We ran DFT-r2SCAN on TiTaN2 [R-3m] and found that its volume is 10 Å³ per atom.
When Fe<sub>6</sub>ZnInN<sub>2</sub> [R-3m] is calculated with DFT-r2SCAN, the volume is 12 Å³ per atom.
When Th<sub>5</sub>SbTe<sub>4</sub> [P4/mmm] is calculated with r2SCAN+rVV10, harmonic, the lowest phonon frequency at cell-doubling wave vectors from r2SCAN (negative values denote imaginary modes) is 19 cm^-1, the maximum Γ-point phonon frequency ω<sub>max</sub> (r²SCAN, no non-analytic term correction) is 136 cm^-1, the r2SCAN-calculated lowest optical vibrational frequency at Γ (minus sign for imaginary modes) is 38 cm^-1, the average phonon frequency (r2SCAN) is 101 cm^-1, the zero-point energy E<sub>ZP</sub> from r2SCAN phonons is 18.7 meV/atom and the upper bound over lower bound of the lowest forbidden phonon frequency range (DFT-r2SCAN, 1 if there is none) is 1.
When Sr<sub>2</sub>Si<sub>5</sub>N<sub>8</sub> [Pmn2<sub>1</sub>] is calculated with derived from HSE06, and from the Bethe-Salpeter equation (on r2SCAN's bands, from G0W0's gap), with any spin-orbit correction, the first bright exciton energy with spin-orbit correction is 5.08 eV.
When YPt<sub>3</sub>Ge [P4mm] is calculated with r2SCAN+rVV10, the net magnetic moment μ is 0.0 Bohr magnetons per atom.
We ran DFT-r2SCAN on Hf<sub>5</sub>B<sub>6</sub> [Cmmm] and found that its r2SCAN plasma frequency is 4.29 eV, its electrical resistivity of a square nanowire 8 nm wide at 300 K (r2SCAN) is 16.2 μΩ·cm, its phonon contribution to the resistivity at 77 K (Ziman formula, r2SCAN meta-GGA) is 2.29 μΩ·cm, its Drude mean free time of electrons at 300 K from the r2SCAN functional is 13.4 fs, its r2SCAN phonon-limited TCR at 300 K is 0.426 % per K and its r2SCAN electrical resistivity anisotropy ratio (max/min) is 3.63.
We ran r2SCAN+rVV10 on Na<sub>2</sub>PdS<sub>2</sub> [Cmc2<sub>1</sub>] and found that its ρ<sub>calc</sub> is 3.70 g/cm^3, its E<sub>compound</sub> − E<sub>competing</sub> phases is -21 meV/atom and its E<sub>coh</sub> is 3.56 eV per atom.
When La4MgMo2O12 [P-1] is calculated with Boltzmann equation in r2SCAN+U (remark: without scattering by spins), the r2SCAN+U Boltzmann-transport phonon thermal conductivity anisotropy factor (highest/lowest direction) at T = 300 K is 1.40, the lowest directional κ<sub>L</sub> at 300 K (r2SCAN+U, phonon BTE) is 1.91 W m⁻¹ K⁻¹, the κ<sub>l</sub>,avg (300 K, phonon BTE, r2SCAN+U) is 2.38 W m⁻¹ K⁻¹ and the average lattice thermal conductivity at 300 K for a grain size of 50 nm (r2SCAN+U) is 1.6 W m⁻¹ K⁻¹.
When a (151)-oriented surface of Sc<sub>2</sub>Cu<sub>5</sub>Ga<sub>3</sub> [Cmc2<sub>1</sub>] is calculated with DFT-r2SCAN, the E<sub>surf</sub> is 1.5 J/m2.
We ran DFT-r2SCAN on LaIrSi<sub>3</sub> [I4mm] and found that its ρ<sub>calc</sub> is 7.60 g/cm^3, its E<sub>compound</sub> − E<sub>competing</sub> phases is -60 meV/atom, its E<sub>coh</sub> is 5.91 eV per atom and its electronic DOS g(E<sub>F</sub>) is 0.31 per eV per atom.
When a (310)-oriented surface of CsPd<sub>4</sub>Sb<sub>12</sub> [Im-3] is calculated with DFT-r2SCAN, the vacuum work function is 4.0 eV.
We ran phonons at Γ and the response to a field (r2SCAN) on Na<sub>3</sub>SbO<sub>4</sub> [P2/c] and found that its static dielectric constant used in AMSET is 10.0 and its effective polar-mode energy E<sub>po</sub> is 48 meV.
When Ti<sub>4</sub>BN<sub>2</sub> [Cmcm] is calculated with DFT-r2SCAN, the resistivity ρ at 300 K is 39 μΩ·cm.
As measured, CaO (Fm-3m) has a formation enthalpy of -634.3 kJ/mol (rock-salt, 298 K). When lime (CaO) is calculated with r2SCAN+rVV10, the formation energy is -3.3 eV per atom.
When NbW<sub>4</sub> [C2/m] is calculated with DFT-r2SCAN, the volume is 16 Å³ per atom.
We ran r2SCAN+rVV10 with independent particles and HSE06's gap, where absorption reaches 1 per μm on Mg3CdSe4 [P-43m] (gap: HSE06, wavelength: 589, thickness: 500) and found that its optical absorption edge taken at α = 1 μm⁻¹ is 3.05 eV.
We ran DFT-r2SCAN on the (21-31) surface of Sc3IrO6 [R-3] (remark: may be polar) and found that its E<sub>surf</sub> is 1.6 J/m2.
Experimentally, HgGa2Se4 (I-4) has a density of 6.18 g/cm³ (defect chalcopyrite). When defect chalcopyrite HgGa<sub>2</sub>Se<sub>4</sub> [I-4] is calculated with DFT-r2SCAN, the ρ<sub>calc</sub> is 5.95 g/cm^3, the E<sub>compound</sub> − E<sub>competing</sub> phases is -31 meV/atom and the E<sub>coh</sub> is 2.93 eV per atom.
When a (331)-oriented surface of GdAg<sub>4</sub>Cd [F-43m] is calculated with DFT-r2SCAN, the E<sub>surf</sub> is 1.1 J/m2.
When Cu2ZnSiSe2S2 [C2] is calculated with HSE06+D3, the calculated minimum direct band gap is 2.24 eV, the ρ<sub>calc</sub> is 4.85 g/cm^3 and the E<sub>compound</sub> − E<sub>competing</sub> phases is 10 meV/atom.
When Pd<sub>9</sub>ZnSb<sub>2</sub> [P4/mmm] is calculated with DFT-r2SCAN, the K<sub>0</sub> is 165 GPa.
When TaSi2 (P6422) is measured, the work function is 4.75 eV. When a (11-21)-oriented surface of C40 TaSi<sub>2</sub> is calculated with DFT-r2SCAN, the vacuum work function is 4.4 eV.
When CaSc2O4 [Pnma] is calculated with fully quasi-harmonic phonons in HSE06 (with r2SCAN's k-mesh correction), the full-QHA orientation-averaged linear expansion coefficient α<sub>L</sub> at 300 K with the HSE06 hybrid functional is 10.8 ×10⁻⁶ K⁻¹.
When ordered CdTe<sub>0.875</sub>Se<sub>0.125</sub> [F-43m] is calculated with r2SCAN+rVV10, the volume is 34 Å³ per atom.